{"formula": "cubic Mg3CuN", "sg": "Pm-3m, No. 221", "xc": "TASK", "density of states within about 0.2 eV of the Fermi level [states/eV per atom]": 0.266}
{"formula": "triclinic BaAu2SiS3Se", "sg": "P1, No. 1", "xc": "DFT-PBEsol", "calculated smallest direct gap [eV]": 0.975}
{"formula": "triclinic Ag2CuAsO4", "sg": "P1, No. 1", "xc": "DFT-r2SCAN", "remark": "doubtful: the gap is so narrow that the bands may be inverted", "hole mass (harmonic mean over directions) [m_e]": 2.821}
{"formula": "monoclinic HfMoSn2Se8", "sg": "C2/m, No. 12", "case": "(010) plane strained biaxially by -2.25%", "xc": "mBEEF", "density of states within about 0.4 eV of the Fermi level [states/eV per atom]": 0.364, "spin polarisation near the Fermi level [%]": 45.67, "largest spin moment on one atom [μB]": 1.863}
{"formula": "tetragonal Hf2CrRh", "sg": "P4/mmm, No. 123", "xc": "DFT (LDA)", "calculated band gap [eV]": 0.00}
{"formula": "orthorhombic Hf2Zr4FeSn2", "sg": "Amm2, No. 38", "xc": "WC", "density of states within about 0.2 eV of the Fermi level [states/eV per atom]": 1.073}
{"formula": "tetragonal NaAgGa2S4", "sg": "I-42m, No. 121", "xc": "MACE-MPA-0 (machine-learned potential)", "elastic constant C44 [GPa]": 14.83, "Poisson's ratio (Hill average)": 0.353, "longitudinal speed of sound in a polycrystal [km/s]": 4.512, "transverse speed of sound in a polycrystal [km/s]": 2.150, "elastic Debye temperature [K]": 253.4}
{"formula": "tetragonal Sr2Cd3GaSn4", "sg": "P-4m2, No. 115", "xc": "DFT-PBEsol", "calculated band gap [eV]": 0.00}
{"formula": "KLiTlAs", "sg": "R3m", "case": "on the lattice of KLiTlSb", "xc": "CAM-B3LYP", "remark": "doubtful: it relaxed to a cell whose proportions differ from the given one's by over 8%", "calculated band gap [eV]": 2.59}
{"formula": "triclinic C18H12N2Se2", "sg": "P-1, No. 2", "case": "at a pressure of 6 GPa", "xc": "mBEEF", "density of states within about 0.4 eV of the Fermi level [states/eV per atom]": 0.053}
{"formula": "Bi4STe5", "sg": "Cm", "xc": "DFT (LDA)", "mean electron effective mass [electron masses]": 0.14}
{"formula": "hexagonal NdZnAl", "sg": "P-62m, No. 189", "xc": "PET-OMat-S (machine-learned potential)", "elastic constant C44 [GPa]": 49.60, "Poisson's ratio (Hill average)": 0.285, "longitudinal speed of sound in a polycrystal [km/s]": 4.232, "transverse speed of sound in a polycrystal [km/s]": 2.321, "elastic Debye temperature [K]": 275.0}
{"formula": "ScAlO3", "sg": "P21/m", "xc": "GAM", "volume [Å³ per atom]": 12.2, "lab value": "ScAlO3 (Pnma): volume 9.30 Å³/atom (293 K, diffraction)"}
{"formula": "tetragonal Ag2UO4", "sg": "I4/mmm, No. 139", "xc": "SevenNet-0 (machine-learned potential)", "elastic constant C44 [GPa]": 7.72, "Poisson's ratio (Hill average)": 0.414}
{"formula": "Mn3FeCo2", "sg": "P4/mmm", "xc": "DFT-PBEsol", "net magnetic moment [μB per atom]": 1.83}
{"formula": "CdSn2ZnO4", "sg": "Cmmm", "xc": "SevenNet-0 (machine-learned potential)", "volume [Å³ per atom]": 15.0}
{"formula": "Ca2Ni4AgSb3", "sg": "P-4m2", "case": "on the lattice of Ca2Pd4AgSb3", "xc": "DFT-r2SCAN", "remark": "doubtful", "density of states within about 0.2 eV of the Fermi level [states/eV per atom]": 0.624}
{"formula": "tetragonal Fe2PbSi", "sg": "P4/mmm, No. 123", "xc": "vdW-DF2", "remark": "doubtful: it includes the strain energy of another functional's geometry", "formation energy [eV per atom]": 0.59}
{"formula": "rhombohedral COTe", "sg": "R3m, No. 160", "xc": "HSE06+D3", "mean electron effective mass [electron masses]": 1.14}
{"formula": "orthorhombic PdCo3B2", "sg": "Fmm2, No. 42", "xc": "SOGGA", "density of states within about 0.2 eV of the Fermi level [states/eV per atom]": 1.229, "spin polarisation near the Fermi level [%]": -60.30, "largest spin moment on one atom [μB]": 1.076}
{"formula": "orthorhombic C2H4S2", "sg": "Pna21, No. 33", "case": "shear strain of +1.5% between the [010] and [100] directions", "xc": "B3LYP", "remark": "doubtful: the cell may not be fully relaxed", "calculated band gap [eV]": 3.53}
{"formula": "tetragonal Cu3SbTe4", "sg": "I-42m, No. 121", "xc": "SOGGA", "formation energy [eV per atom]": 0.02}
{"formula": "B19 MoPt", "case": "+1% strain along the [100] axis, no transverse cell relaxation", "xc": "DFT (LDA)", "density of states within about 0.2 eV of the Fermi level [states/eV per atom]": 0.767, "mean Fermi velocity [10⁵ m/s]": 3.668}
{"formula": "orthorhombic Cu2Au3Sb", "sg": "Cmmm, No. 65", "xc": "DFT-r2SCAN", "lowest optical phonon at the zone centre (negative if imaginary) [cm⁻¹]": 11.23}